| Crystal | Symmetry | Case | Method | Remark | Calculated bandgap [eV] | experiment |
|---|---|---|---|---|---|---|
| La3In2 | I4/mmm | - | hybrid DFT (HSE06) | - | 0.0 | - |
| VCrIr3Fe3 | P-6m2 | - | DFT (PBEsol) | doubtful | 0.0 | - |
| CsTlIn2I4 | P2/m | -1% uniaxial strain along [010] | hybrid DFT (HSE06) | - | 2.6 | - |
| CdNbIr2 | P4/mmm | - | hybrid DFT (HSE06) | - | 0.0 | - |
| MgZn2Al3 | P2/m | - | DFT (r2SCAN) | - | 0.0 | - |
| 1T-PdSe2 | P-3m1 | -1% uniaxial strain along [0001] | DFT-LDA | - | 0.0 | unstrained PdSe2 (Pbca): band gap = 0.4 eV (thermal gap) |
| BaPt3Si2 | P6/mmm | - | HSEsol | - | 0.0 | - |
| Ba6STeSe4 | C2/m | - | DFT (r2SCAN) | - | 2.3 | - |
| Hg3SSe2 | P3m1 | on the lattice of Cd3SSe2 | M06-2X | - | 2.5 | - |
| Pb5Se4Te | R3m | on the lattice of Hg5Se4Te | DFT (PBEsol) | - | 0.0 | - |
| MoCo | Pmma | - | hybrid DFT (HSE06) | - | 0.0 | - |
| Cd3Zn2Te5 | Imm2 | - | hybrid DFT (HSE06) | - | 1.7 | Zn0.40Cd0.60Te (alloy, F-43m): band gap = 1.84 eV (film, 4.5 K, exciton photoluminescence plus binding energy) |
| Li3Sc3Ag3Al2Ga | Imm2 | - | LDA (VWN) | doubtful: the gap is so narrow that the bands may be crossed or inverted | 0.0 | - |
| Cd3Sn2Se4Te | R3m | - | vdW-DF3-opt2 | - | 0.0 | - |
| A15 W | - | - | DFT-LDA | - | 0.0 | band gap = 0 eV (β, a metal, no gap) |
| SrO3 | Aea2 | - | hybrid DFT (HSE06) | - | 4.4 | - |